cubic TiZrBa2O6 (space group Fm-3m, #225), at p = 7.5 GPa
functional: DFT-PBE
a-axis lattice constant: 8.123 Å
D_calc: 6.317 g/cc
mean nearest-neighbour distance: 2.164 Å
shortest bond length from Ti to its first coordination sphere: 1.972 Å
largest Ti–ligand distance in the first coordination shell: 1.972 Å
volume change: -4.259 %

orthorhombic Li3PS2Se2 (space group Fmm2, #42), under uniaxial strain of -1.5% in the [001] direction
functional: DFT-PBE
a-axis lattice constant: 9.012 Å
unit-cell edge length b: 9.244 Å
c-axis length: 8.334 Å
D_calc: 2.620 g/cc
mean nearest-neighbour distance: 2.271 Å
shortest bond length from P to its first coordination sphere: 2.070 Å

hexagonal Al9Fe2Ba (space group P6/mmm, #191)
functional: DFT-PBE
a-axis lattice constant: 8.004 Å
c-axis length: 3.938 Å
D_calc: 3.738 g/cc
mean nearest-neighbour distance: 2.537 Å
shortest bond length from Fe to its first coordination sphere: 2.311 Å
largest Fe–ligand distance in the first coordination shell: 2.551 Å
measured: a = 8.019, c = 3.935 Å (300 K, neutron powder diffraction), density 3.64 g/cm³ (single crystal, measured density)

W2MoO9 (space group P4/mmm), at 4 GPa
functional: DFT-r2SCAN
a-axis lattice constant: 3.784 Å
c-axis length: 11.35 Å
D_calc: 6.210 g/cc
mean nearest-neighbour distance: 1.890 Å
shortest bond length from W to its first coordination sphere: 1.892 Å
largest W–ligand distance in the first coordination shell: 1.896 Å

trigonal Mo3WSe2Te6 (space group P3m1, #156)
functional: rev-vdW-DF2
a-axis lattice constant: 3.476 Å
c-axis length: 27.60 Å
D_calc: 8.021 g/cc
mean nearest-neighbour distance: 2.673 Å
shortest bond length from Mo to its first coordination sphere: 2.569 Å
largest Mo–ligand distance in the first coordination shell: 2.731 Å

ThCu2Sn2 (space group P4/nmm)
functional: DFT-r2SCAN
a-axis lattice constant: 4.441 Å
c-axis length: 10.54 Å
D_calc: 9.532 g/cc
mean nearest-neighbour distance: 2.715 Å
shortest bond length from Th to its first coordination sphere: 3.354 Å
largest Th–ligand distance in the first coordination shell: 3.531 Å

rhombohedral barium manganite (space group R3m, #160)
functional: PBE+U
a-axis lattice constant: 5.727 Å
c-axis length: 21.32 Å

monoclinic Zn2CdMn9O16 (space group C2, #5)
functional: PBE+U
a-axis lattice constant: 8.318 Å
unit-cell edge length b: 8.237 Å
c-axis length: 9.614 Å
β (conventional cell): 90.10 degrees

rhombohedral Hf3N2 (space group R3m, #160), -0.75% equibiaxial strain in (0001)
functional: DFT-PBE
a-axis lattice constant: 3.165 Å
c-axis length: 23.94 Å
D_calc: 13.52 g/cc
mean nearest-neighbour distance: 2.251 Å
shortest bond length from Hf to its first coordination sphere: 2.235 Å
largest Hf–ligand distance in the first coordination shell: 2.305 Å

ZrNiAl-type RuHfP, -2% equibiaxial strain in (11-20)
functional: DFT-PBEsol
a-axis lattice constant: 6.304 Å
c-axis length: 3.669 Å
D_calc: 12.03 g/cc
mean nearest-neighbour distance: 2.480 Å
shortest bond length from Hf to its first coordination sphere: 2.625 Å
largest Hf–ligand distance in the first coordination shell: 3.378 Å
measured: unstrained RuHfP (P-62m): a = 6.414, c = 3.753 Å (powder X-ray diffraction)

orthorhombic Fe2CuCa2O5 (space group Cmmm, #65)
functional: PBE+U
a-axis lattice constant: 3.996 Å
unit-cell edge length b: 19.61 Å
c-axis length: 3.243 Å

rhombohedral potassium lutetium sulfide (space group R-3m, #166)
functional: DFT-PBEsol
a-axis lattice constant: 3.912 Å
c-axis length: 21.73 Å
D_calc: 4.810 g/cc
mean nearest-neighbour distance: 2.797 Å
measured: a = 3.949 Å (X-ray diffraction)

rhombohedral MgGePBi (space group R3m, #160)
functional: DFT-PBE
a-axis lattice constant: 3.617 Å
c-axis length: 27.97 Å
D_calc: 5.297 g/cc
mean nearest-neighbour distance: 2.610 Å
shortest bond length from Mg to its first coordination sphere: 2.531 Å
largest Mg–ligand distance in the first coordination shell: 2.531 Å

SiSn (space group Pmma), +1.5% biaxial strain in the (001) plane
functional: DFT-PBE
a-axis lattice constant: 4.273 Å
unit-cell edge length b: 4.365 Å
c-axis length: 6.046 Å
D_calc: 4.322 g/cc
mean nearest-neighbour distance: 2.559 Å
shortest bond length from Sn to its first coordination sphere: 2.641 Å

monoclinic Ti2ZrHfO8 (space group C2/m, #12), +0.5% equibiaxial strain in (100)
functional: DFT-r2SCAN
a-axis lattice constant: 9.374 Å
unit-cell edge length b: 6.254 Å
c-axis length: 4.741 Å
D_calc: 5.896 g/cc
mean nearest-neighbour distance: 1.992 Å
shortest bond length from Hf to its first coordination sphere: 2.056 Å

baddeleyite-type TiO2 (space group P21/c), at 4 GPa
functional: DFT-PBEsol
a-axis lattice constant: 4.742 Å
unit-cell edge length b: 4.846 Å
c-axis length: 4.956 Å
D_calc: 4.728 g/cc
mean nearest-neighbour distance: 1.907 Å
shortest bond length from Ti to its first coordination sphere: 1.865 Å
measured: TiO2 (akaogiite, P21/c) at ambient pressure: density 4.72 g/cm³